Simulation summary

chalcopyrite MgSiP2, P = 1 GPa by HSE06 => computed direct band gap 1.969 eV; vs experiment: MgSiP2 (I-42d) at ambient pressure: band gap 2.2 eV